First-principles data

YCo (Cmcm), on the lattice of YGe by HSE06 (remark: doubtful) → min. optical phonon freq. at Γ (imag. as negative) -43.89 cm-1
HfIn2Zn (No. 119) by r2SCAN → ρ 9.658 g/cm3, mean nearest-neighbour distance 2.929 Å, length of lattice vector a 4.142 Å, lattice parameter c 9.489 Å, average distance from the Zn site to its 12 nearest neighbors 3.076 Å
Cu3V (No. 221) by rVV10 → average volume per atom 13.1 Å3/atom
HfO4Sn (No. 65) by DSH → calculated minimum direct band gap 5.211 eV
NiTi (P21/m), +2% uniaxial strain along [100] by HISS → average volume per atom 13.4 Å3/atom; vs observed: unstrained NiTi (P21/m): volume 13.68 Å³/atom (diffraction)
O4WY (No. 65), (001) in-plane biaxial strain of -2% by PBEsol (remark: without LO-TO splitting) → top zone-centre optical mode 833 cm-1
InGa5Bi6 (P3m1), at 2 GPa by r2SCAN → average volume per atom 31.7 Å3/atom
AlGaP2 (No. 115), (110) in-plane biaxial strain of -2.4% by GFN1-xTB (tight binding) → E_strained − E_unstrained 8.557 meV per atom, avg. in-plane stress (+ = tension) -2.671 GPa
TlKF2 (R-3m) by PET-MAD-S 1.6 (machine-learned potential) → incompressibility 35 GPa
Mg3PtPd2 (P4/mmm) by MACE-MPA-0 (machine-learned potential) (remark: doubtful: it relaxed to a cell whose proportions differ from the given one's by over 8%) → Voigt–Reuss–Hill shear modulus 29.78 GPa, polycrystalline Young's modulus (Hill) 80.94 GPa, elastic constant C11 106.7 GPa, elastic constant C12 90.28 GPa, elastic constant C13 89.04 GPa, elastic constant C33 109.6 GPa
In6P5As (C222) by r2SCAN → formation enthalpy -0.38 eV per atom
F6InY (No. 225) by PBEsol (remark: doubtful) → hole effective mass (harmonic mean over directions) 3.874 mₑ
GaAs (P42/mnm) by B1WC → calculated bandgap 1.35 eV; vs observed: GaAs (phase not stated): band gap 1.42 eV (298 K, direct, high purity)
Mg3ZnTe4 (P-43m), +4.5% biaxial strain in the (111) plane, other dimensions held by PBEsol → calculated minimum direct band gap 1.401 eV
Bi2Ga3In2P3 (No. 160) by PET-MAD-S 1.6 (machine-learned potential) → elastic constant C44 24.25 GPa, VRH Poisson's ratio 0.298, polycrystalline longitudinal sound velocity 3.860 km s⁻¹, v_t (polycrystal) 2.071 km s⁻¹, Debye temperature derived from elastic moduli 230.3 K
MgPdSr (No. 187) by BLYP → average volume per atom 28.5 Å3/atom
NbTaV (No. 74) by r2SCAN → ρ 10.76 g/cm3, mean nearest-neighbour distance 2.738 Å, length of lattice vector a 5.180 Å, b lattice parameter 5.287 Å, lattice parameter c 7.320 Å, average bond length from V to its 6 closest atoms 2.598 Å
H6PdRb2 (No. 225) by r2SCAN (remark: without LO-TO splitting) → top zone-centre optical mode 1967 cm-1
zincblende boron phosphide, [001] axis strained by -2.4%, remaining dimensions unchanged by r2SCAN → calculated minimum direct band gap 3.377 eV; vs observed: BP (F-43m): smallest direct gap 4.25 eV (film, photo- and electroreflectance)
WZ indium arsenide by PBEsol → min. optical phonon freq. at Γ (imag. as negative) 36.90 cm-1, average lattice thermal conductivity at 300 K 20.68 W/(m·K), phonon thermal conductivity κ_ph in the plane normal to c at 300 K 19.81 W/(m·K), c-axis lattice thermal conductivity at 300 K 22.41 W/(m·K), isotopically pure lattice thermal conductivity κ_pure at 300 K, averaged over x, y and z 20.71 W/(m·K); vs observed: InAs (P63mc): thermal conductivity 14 W/(m K) (nanostructure, 70 nm, along c, 295 K, 3-omega on suspended single nanowires)
sulfur dioxide (No. 1), under an applied pressure of 1 GPa by PET-MAD-S 1.6+D3(BJ) (machine-learned potential) → min. optical phonon freq. at Γ (imag. as negative) 69.70 cm-1
Sc4Zr2Al2ON (I4/mmm) by r2SCAN → min. optical phonon freq. at Γ (imag. as negative) 93.97 cm-1
BaBeGeO4 (No. 8) by LDA → calculated minimum direct band gap 4.126 eV
orthorhombic tridymite (silica) (No. 20) by r2SCAN (remark: without LO-TO splitting) → top zone-centre optical mode 1259 cm-1; vs observed: SiO2 (P42/mnm): highest zone-centre phonon 966.2 cm⁻¹ (Raman)